Simulation summary

According to PET-OMat-S (machine-learned potential), ordered Mg0.5Cd0.5S [R-3m] ((0001) biaxial strain, ε = -1.5%) has an energy relative to the unstrained cell of 3.753 meV/atom and a mean in-plane stress, positive in tension of -2.097 GPa.
According to GFN1-xTB (tight binding), SnSi2 [P-3m1] has an elastic constant C44 of 25.07 GPa.
Experiment gives unstrained CdIn2O4 (Fd-3m) a volume of 13.75 Å³/atom (diffraction). According to DFT (PBEsol), cubic spinel cadmium indate ((001) biaxial strain, ε = +1.5%) has a volume of 13.9 Å³ per atom.
According to HSE06@PBE, an isolated sheet of GeBiSbTe4 (biaxial in-plane strain ε = +0.5%) (remark: doubtful) has an ionization potential of 5.49 eV.
At the DFT (PBEsol) level, TaMo2B6 [P6/mmm] (shear strain of +3% between the [11-20] and [1-100] directions) (remark: doubtful) shows an energy relative to the unstrained cell of 5.010 meV/atom.
According to GLLB-SC, ordered Al0.25Ga0.75P [P-43m] ((001) biaxial strain, ε = +3%) has a calculated smallest direct gap of 2.092 eV.
At the DFT (PBEsol) level, Ba3RhMn2O9 [R3m] shows a largest spin moment on one atom of 2.239 μB.
According to DFT (PBEsol), La2Ti2O7 [Cmc21] (+3% biaxial strain in the (001) plane, other dimensions held) has a mean electron mass of 1.66 electron masses.